When Na<sub>2</sub>CdSnTe<sub>4</sub> (#82) is calculated with r2SCAN, the volume is 38.4 Å³ per atom.
When In<sub>7</sub>N<sub>2</sub>P<sub>4</sub>As (#160) (-1.5% uniaxial deformation along [11-20]) is calculated with HSE06, the volume is 22.8 Å³ per atom.
We ran PBEsol on NiCu<sub>2</sub> (#164) (+2.25% uniaxial deformation along [11-20]) and found that its volume is 11.0 Å³ per atom.
When ordered Hf<sub>0.75</sub>Ti<sub>0.25</sub>Ir (#44) (under biaxial strain of -1% in the (100) plane) is calculated with PBEsol, the volume is 16.3 Å³ per atom.
We ran r2SCAN+D3(BJ) on InGa3Te3S (P3m1) (at 0.5 GPa) and found that its volume is 28.9 Å³ per atom.
We ran OFR2 on Li<sub>3</sub>UO<sub>4</sub> (#139) (+3% uniaxial deformation along [100]) and found that its volume is 10.4 Å³ per atom.
When Tl6Si5 (R-3c) is calculated with PBEsol, the volume is 25.1 Å³ per atom.
We ran HSE06 on Sc<sub>2</sub>RuCu<sub>2</sub> (#139) and found that its volume is 15.8 Å³ per atom.
We ran HSE03 on BaHOAt (#12) and found that its volume is 29.5 Å³ per atom.
We ran optB86b-vdW on ScPdCuGe<sub>2</sub> (#119) and found that its volume is 16.6 Å³ per atom.
We ran OFR2 on Cd<sub>2</sub>Zn<sub>4</sub>Se<sub>3</sub>Te<sub>3</sub> (#156) and found that its volume is 26.9 Å³ per atom.
We ran LDA on TaRu<sub>2</sub>Si (#123) and found that its volume is 13.6 Å³ per atom.
We ran PBEsol on tetragonal MnN (under biaxial strain of +0.8% in the (001) plane) and found that its volume is 8.6 Å³ per atom.
When MoNb<sub>2</sub>AlC<sub>2</sub> (#156) is calculated with r2SCAN, the volume is 13.1 Å³ per atom.
In the lab, Sb2Se2Te (R3m) shows a volume of 28.79 Å³/atom (diffraction). When Sb<sub>2</sub>Se<sub>2</sub>Te (#160) is calculated with r2SCAN+D3(BJ), the volume is 28.8 Å³ per atom.
We ran PBEsol on Mg<sub>2</sub>Hg<sub>4</sub>Te<sub>3</sub>Se<sub>3</sub> (#1) and found that its volume is 30.9 Å³ per atom.
When Sc<sub>2</sub>CuGa<sub>3</sub> (#156) is calculated with HSE06, the volume is 17.4 Å³ per atom.
We ran OFR2 on GaBAsSb (#25) (1.5 GPa) and found that its volume is 20.0 Å³ per atom.
When BaSiSe<sub>3</sub> (#12) is calculated with r2SCAN, the volume is 29.2 Å³ per atom.
Measurements on FeAl (Pm-3m) find a volume of 12.32 Å³/atom (diffraction). When FeAl (#221) is calculated with HSE06, the volume is 11.4 Å³ per atom.
We ran SOGGA11 on SbRuO₃ (R3c) and found that its volume is 11.2 Å³ per atom.
We ran LDA on CaYRh<sub>2</sub> (#123) and found that its volume is 18.7 Å³ per atom.
When TiTa<sub>2</sub>NbC<sub>2</sub> (#6) is calculated with r2SCAN+rVV10, the volume is 13.6 Å³ per atom.
We ran PBEsol on Na<sub>2</sub>LiVS<sub>2</sub>Se<sub>2</sub> (#3) and found that its volume is 35.6 Å³ per atom.
We ran PET-OMat-S (machine-learned potential) on Sr<sub>2</sub>AuP (#225) and found that its volume is 27.1 Å³ per atom.
We ran r2SCAN on HfZr<sub>2</sub>GeO<sub>8</sub> (#10) and found that its volume is 11.9 Å³ per atom.
When CuGa<sub>3</sub>As<sub>2</sub>Se<sub>2</sub> (#115) (3 GPa) is calculated with r2SCAN, the volume is 21.5 Å³ per atom.
When Zn<sub>6</sub>S<sub>5</sub>Te (#8) (+1% uniaxial deformation along [010]) is calculated with PBEsol, the volume is 20.6 Å³ per atom.
When Si<sub>2</sub>STe<sub>2</sub>Se (#8) is calculated with HSE06+D3, the volume is 33.2 Å³ per atom.
We ran r2SCAN0 on SrCaSn<sub>2</sub>N<sub>4</sub> (#99) and found that its volume is 15.8 Å³ per atom.
When L10 TiAl is calculated with LDA, the volume is 15.3 Å³ per atom.
When MgZnCdO<sub>3</sub> (#1) is calculated with WC, the volume is 13.3 Å³ per atom.